[PBE] La2OsIr3Si4 (C222): mass per unit volume = 10.77 g/cm^3, energy above the convex hull of competing phases = -5 meV atom⁻¹, atomisation energy per atom = 6.68 eV atom⁻¹, electronic density of states at the Fermi level N(EF) = 0.32 per eV per atom
[r2SCAN+U+rVV10] Sr2Co2O5 (Pnma) (remark: the magnetic order is undecided): magnetic moment per atom = 0.18 μB/atom
[r2SCAN+U] Li2CoFe3O6 (C2/m): E_form = -1.73 eV atom⁻¹
[HSE06] K2MoO3S (C2/m): calculated VBM–CBM gap = 4.03 eV
[r2SCAN+rVV10] Tl2Ag2HfSe4 (C2/m): E_form = -0.71 eV atom⁻¹
[r2SCAN+rVV10] RbHgS (C2/c): mass per unit volume = 5.04 g/cm^3, atomisation energy per atom = 2.28 eV atom⁻¹
[PBE] ZrIr (Pnma): E_form = -0.87 eV atom⁻¹
[r2SCAN+rVV10] VReO6 (Pc): volume per atom = 11.8 Å^3/atom
[r²SCAN] BaPtP (P-6m2): mass per unit volume = 8.30 g/cm^3, energy above the convex hull of competing phases = 69 meV atom⁻¹, electronic density of states at the Fermi level N(EF) = 0.44 per eV per atom
[HSEsol] AgBiSn2Se4 (C2/m): E_form = -0.35 eV atom⁻¹
[HSE06] CaMgZr2N4 (R-3m): calculated VBM–CBM gap = 1.69 eV
[r2SCAN+U] MnTcBr4Cl2 (C2): E_form = -0.99 eV atom⁻¹
[PBE] PtBe (P213): E_form = -0.63 eV atom⁻¹
[r2SCAN+D4] N3S3Cl3 (P21/m): calculated smallest direct band-gap energy Eg,dir = 2.63 eV
[PBE] LiBaNbS4 (I-4): magnetic moment per atom = 0.00 μB/atom
[r2SCAN+rVV10] Cr(NH2)2 (C2/c): mass per unit volume = 2.41 g/cm^3, energy above the convex hull of competing phases = 110 meV atom⁻¹, atomisation energy per atom = 3.61 eV atom⁻¹
[r2SCAN+U] Pb4Mn3AlO4(BO3)4 (P-1): magnetic moment per atom = 0.43 μB/atom
[PBE] normal spinel magnesium aluminum oxide: volume per atom = 9.7 Å^3/atom [experimental value: volume = 9.87 Å³/atom (diffraction)]
[r²SCAN] YIn (P4/mmm): bulk modulus B0 = 62 GPa
[r2SCAN+rVV10] Rb2TaCl4F2 (C2/m): E_form = -2.46 eV atom⁻¹
[G0W0 with spin-orbit coupling] thallium(I) nitrite (TlNO2) (Amm2): calculated VBM–CBM gap = 3.26 eV
[r²SCAN] La2GdN3 (P-3m1): volume per atom = 17.5 Å^3/atom
[r2SCAN+U] MnB2O4 (I-4), element: B: B EFG Vzz = 0.08 10²¹ V/m², boron quadrupole asymmetry parameter = 0.00, magnitude of e²qQ/h for ¹¹B = 0.08 MHz, ¹¹B nuclear quadrupole resonance (NQR) frequency = 0.04 MHz
[r²SCAN] YOs2O6 (P21/m): volume per atom = 11.6 Å^3/atom
[r2SCAN+U] Sr2CoRuO6 (C2/m): mass per unit volume = 5.98 g/cm^3, energy above the convex hull of competing phases = -16 meV atom⁻¹
[r²SCAN] LuSbO4 (I41/a): calculated VBM–CBM gap = 3.05 eV
[r2SCAN+rVV10] silver bismuth disulfide (AgBiS2) (R-3m): E_form = -0.33 eV atom⁻¹ [experimental value: AgBiS2 (phase not stated): formation enthalpy = -118.6 kJ/mol (298 K, EMF)]
[PBE] NbVC2 (R-3m): mass per unit volume = 6.86 g/cm^3, energy above the convex hull of competing phases = 96 meV atom⁻¹, atomisation energy per atom = 7.47 eV atom⁻¹, electronic density of states at the Fermi level N(EF) = 0.43 per eV per atom
[r²SCAN] Cr2VSe4 (P2/m): volume per atom = 19.6 Å^3/atom
[GW (G₀W₀@r2SCAN)] Li2SiO3 (C2/m), start: r²SCAN: calculated VBM–CBM gap = 10.54 eV
[HSE06] CsMgI3 (I4/mcm): calculated smallest direct band-gap energy Eg,dir = 2.57 eV [experimental value: CsMgI3 (CsNiCl3 type, P63/mmc): band gap = 4.8 eV (approximate value)]
[r²SCAN] yttrium hexaboride (YB6) (Pm-3m), (211) face: surface formation energy = 1.99 J/m2